First-principles data

bismuth titanium oxide Bi₁₂TiO₂₀ (I23) by rev-vdW-DF2 => lattice parameter a 10.216 Å; vs measured: a = 10.202 Å (293 K, diffraction)
Hg3AsS4Br (P63mc) by AM05 => lattice parameter a 7.442 Å, lattice constant c 10.073 Å; vs measured: a = 7.437, c = 9.347 Å (single crystal, 293 K, single-crystal X-ray diffraction)
scacchite (MnCl₂) (R3̄m) by PBEsol => lattice parameter a 3.611 Å, lattice constant c 18.782 Å; vs measured: a = 3.711 Å (hexagonal)
monoclinic TlGaSe₂ by r2SCAN => lattice parameter a 10.843 Å, b 10.844 Å, lattice angle β 99.73 deg; vs measured: a = 10.772, b = 10.771, c = 15.636 Å (monoclinic layered, literature crystal structure, on the paper's own axes)
ZrSiO₄ (I4₁/amd) by vdW-DF2 => lattice parameter a 6.735 Å, lattice constant c 6.123 Å; vs measured: a = 6.604, c = 5.978 Å (diffraction)
intermetallic Co₂VGa (Fm3̄m) by HSE06 => lattice parameter a 5.835 Å; vs measured: a = 5.779 Å
half-Heusler LiCdP by HSE06 => lattice parameter a 6.092 Å; vs measured: a = 6.089 Å (powder X-ray diffraction)
alpha-PbAlO(BO₃) by rVV10 => lattice parameter a 6.825 Å, b 5.821 Å, lattice constant c 8.312 Å; vs measured: a = 6.921, b = 5.713, c = 8.021 Å (295 K, powder neutron diffraction, on the paper's own axes)
chalcopyrite AgGaSe2 (I-42d) by HSE06 => lattice parameter a 6.029 Å, lattice constant c 11.059 Å; vs measured: a = 5.96 Å
CsNO3 (P31) by PBEsol => lattice parameter a 10.832 Å, lattice constant c 7.671 Å; vs measured: a = 10.902, c = 7.74 Å (diffraction)
platinum telluride PtTe (R3̄m) by BEEF-vdW => lattice parameter a 4.044 Å, lattice constant c 20.872 Å; vs measured: a = 3.963, c = 19.98 Å (diffraction)
TiCoSn (F-43m) by rev-vdW-DF2 => lattice parameter a 5.911 Å; vs measured: a = 5.997 Å (C1_b half-Heusler, 298 K)
copper aluminum oxide CuAl₂O₄ (Fd3̄m) by LDA => lattice parameter a 7.992 Å; vs measured: a = 8.09 Å (H1_1 (spinel type), diffraction)
LiNO3 (R-3c) by LDA => lattice parameter a 4.590 Å, lattice constant c 14.326 Å; vs measured: a = 4.692, c = 15.206 Å (calcite type (NaNO3 structure), hexagonal cell, 293 K)
Cs₃Bi₂Br₉ perovskite by SCAN => lattice parameter a 7.984 Å, lattice constant c 9.884 Å; vs measured: a = 7.967, c = 9.842 Å (layered vacancy-ordered perovskite, 300 K, powder XRD)
CsIO₃ (R3m) by r2SCAN+rVV10 => lattice parameter a 6.548 Å, lattice constant c 7.966 Å; vs measured: a = 6.605 Å